Q: What does PBE give for rutile-type ZrO2 (P42/mnm)?
A: The shear modulus (Hill average) is 91.83 GPa, the Young's modulus (Hill average) is 238.6 GPa, the elastic constant C11 is 238.0 GPa, the elastic constant C12 is 171.2 GPa and the elastic constant C13 is 140.3 GPa.
When ZrO2 (monoclinic, P21/c) is measured, the shear modulus is 96 GPa (polycrystal, 298 K). When ZrO2 (phase not stated) is measured, the Young's modulus is 200 GPa.

Q: What does PBE+U give for CoCr3Mg2O8 (C2/m)?
A: The magnetic moment is 0.21 μB/atom.

Q: What does PET-OMat-S (machine-learned potential) give for a two-dimensional (2D) nanosheet of gallium monosulfide (isotropic in-plane strain of -1.2%)?
A: The energy relative to the unstrained cell is 2.550 meV/atom and the mean in-plane stress, positive in tension is -1.220 N/m.

Q: What does rev-vdW-DF2 give for MoZrSe4 (P-6m2) (+1% biaxial strain in the (0001) plane)?
A: The energy relative to the unstrained cell is 2.350 meV/atom and the mean in-plane stress, positive in tension is 1.694 GPa.

Q: What does PBE give for Mg2GeO4 (P-3m1) (-1% biaxial strain in the (0001) plane)?
A: The computed smallest direct gap is 3.360 eV.
As measured, Mg2GeO4 (spinel, Fd-3m) has an optical gap of 5.1 eV (film, spectroscopic ellipsometry).

Q: What does PET-OMat-S (machine-learned potential) give for Si6CGe5 (P3m1) (+0.8% biaxial strain parallel to (0001))?
A: The volume is 20.2 Å³/atom.

Task: estimate the PBE result for ZnGeTe2 (R-3m).
Answer: formation energy -0.13 eV/atom

Task: estimate the PBEsol result for Ti4InAl3 (Cmmm).
Answer: density of states within about 0.2 eV of the Fermi level 0.891 states/eV per atom

Task: estimate the MACE-MPA-0 (machine-learned potential) result for SnCu3 (P6_3/mmc) (uniaxially strained by +3% along [1-100]).
Answer: volume 14.6 Å³/atom
As measured, unstrained SnCu3 (Cmcm) has a volume of 14.27 Å³/atom (293 K, diffraction).

Task: estimate the MACE-MPA-0 (machine-learned potential) result for NiPtFe6 (P4/mmm) (-2.25% biaxial (110) strain at constant perpendicular cell length).
Answer: energy relative to the unstrained cell 17.61 meV/atom and mean in-plane stress, positive in tension -10.49 GPa

Task: estimate the revTPSS result for SnIn (P6_3/mmc).
Answer: formation energy 0.08 eV/atom

Q: What does PBE give for CoRu4 (R-3m) (+2.4% biaxial (0001) strain at constant perpendicular cell length)?
A: The mean distance to the nearest neighbour is 2.656 Å, the shortest distance from Ru to its first shell of neighbours is 2.631 Å and the longest distance from Ru to its first shell of neighbours is 2.738 Å.